crystal & space group & measured & method & volume [Å³/atom] \\
\hline
TbBS3 & Pna2_1, #33 & volume 19.09 Å³/atom (298 K, diffraction) & DFT (PBE) & 19.5 \\
Zn5(ClO4)(NO3)9 & P1 & - & r²SCAN+rVV10 & 12.3 \\